- K1 Pt3 Si1 (space group P4mm): r2SCAN meta-GGA net spin moment 0.00 μ_B/atom
- Mo1 Pb1 Ti2(001) (space group P4/mmm): r2SCAN meta-GGA E_surf 1.15 J/m²
- Mg1 Si1 Te4 Tl2 (space group I-42m): r2SCAN meta-GGA shear modulus μ 12 GPa, elastic modulus 30 GPa
- H1 Sn3 Zr5 (space group P63/mcm): r2SCAN meta-GGA net spin moment 0.00 μ_B/atom
- La2 Mn1 O6 Ti1 (space group P21/c): r2SCAN+U largest atom-resolved magnetic moment 4.18 μB, saturation magnetisation μ_0M_s 0.00 T, energy by which FM order is favored over the best competing order -3 meV per magnetic atom
- CaLaFeMoO6 (space group Pc): r2SCANh net spin moment 0.30 μ_B/atom
- Au3 Lu1 (space group Pmmn): r2SCAN meta-GGA crystal density 16.62 g/cm3, decomposition energy (negative if stable) -7 meV per atom, DOS at EF 0.33 per eV per atom
- Pd6 Sc1 Sn1(101) (space group P4/mmm): r2SCAN meta-GGA WF 4.18 eV
- Al1 Pd1(201) (space group P213): r2SCAN meta-GGA WF 4.77 eV
- In4 O9 Sc2 (space group P-3c1), N(i) defect: the study of a defect (r2SCAN, against HSE06's band edges) formation energy of the defect with the Fermi level at mid-gap, under growth conditions that favour it 5.46 eV, interstitial formation energy at mid-gap (elemental reference) 4.43 eV
- L10 NiPt (space group P4/mmm): r2SCAN meta-GGA elongation of the Wulff shape 1, flatness of the Wulff polyhedron 1.03, Wulff-shape surface energy Σγ_hkl A_hkl/ΣA_hkl 1.86 J/m², 5 nm particle formation energy 0.069 eV/atom, Wulff shape sphericity Ψ 0.91
- La2 Pb1 Te4 (space group I-42d): r2SCAN meta-GGA heat of formation -1.45 eV/atom
- gallium(III) arsenate (space group C2221): HSE06 hybrid DFT calculated E_gap 5.40 eV
- Sc6Se2S (space group P-31m): r2SCAN+rVV10 heat of formation -1.25 eV/atom
- Cd1 Sb2 (space group I4122), H(i) defect: the study of a defect (r2SCAN+rVV10, against HSE06's band edges) formation energy of the defect with the Fermi level at mid-gap, under growth conditions that favour it 1.03 eV
- Ni2 Se3 Ta1 (space group P21/m): r2SCAN+rVV10 (remark: the magnetic order is undecided) net spin moment 0.00 μ_B/atom
- As3 Ge2 Si1 (space group C2/m): r2SCAN meta-GGA shear modulus μ 18 GPa, elastic modulus 43 GPa
- Be3N2 (space group P63/mmc): r2SCAN+rVV10 net spin moment 0.00 μ_B/atom
- Nb2Ni3Si Laves phase(0001): RPBE oxygen adsorption energy calculated with the RPBE functional -1.01 eV
- Mg2 O5 W1 (space group Cmcm): HSE06 hybrid DFT calculated smallest valence-to-conduction band separation at the same k-point 4.37 eV, calculated E_gap with SO coupling 3.98 eV, crystal density 5.42 g/cm3, decomposition energy (negative if stable) 55 meV per atom; vs observed: Mg2 O5 W1 (monoclinic): density = 5.6 g/cm³
- Cu1 Rb1 Te3 Zr1 (space group P21/m): r2SCAN+rVV10 heat of formation -0.95 eV/atom
- delafossite YCuO2 (space group R-3m): r2SCAN meta-GGA V/N 15.3 A^3/atom
- bismuth arsenide (space group R3m): r2SCAN meta-GGA V/N 28.6 A^3/atom
- Al1 N1 O1 Zn1 (space group Pmc21): a hybrid's calculation of manganese's light (HSE06 ΔSCF on r2SCAN+U's structure, scaled to measurement) Mn²⁺ emission energy 1.695 eV
- double perovskite barium magnesium tungstate: HSE06 hybrid DFT calculated smallest valence-to-conduction band separation at the same k-point 4.39 eV, calculated E_gap with SO coupling 4.32 eV
- Ag1 Ba1 In3 (space group I4mm), neutral V(In) defect, In-rich: r2SCAN meta-GGA energy of formation 1.22 eV
- Ag2 Al2 Se1 Te3 (space group C2): r2SCAN+rVV10 crystal density 5.30 g/cm3, decomposition energy (negative if stable) 15 meV per atom, E_coh 3.47 eV/atom
- Ag1 Al3 As2 Te2 (space group P-4m2), neutral V(Ag) defect: r2SCAN+rVV10 total magnetic moment change ΔM upon vacancy formation 0.00 μB
- Al1 La1 Sr1(10-13) (space group P63/mmc): r2SCAN meta-GGA (remark: perhaps lowered by a distortion) E_surf 0.73 J/m²
- Hf2 Sn1 (space group P63/mmc): r2SCAN meta-GGA E_surf for the lowest-energy termination of the most easily formed face 1.37 J/m², Φ (lowest-energy face, lowest-energy termination) 4.15 eV
- In1 Sc1 Te3 (space group Cmc21): r2SCAN meta-GGA V/N 34.4 A^3/atom
- Cu1 Ga1 Te4 Zn2 (space group I-4): r2SCAN+rVV10, with faces that a learned potential relaxed and DFT didn't formation energy of a 5 nm nanoparticle from MLIP-relaxed slabs (no DFT relaxation) -0.308 eV/atom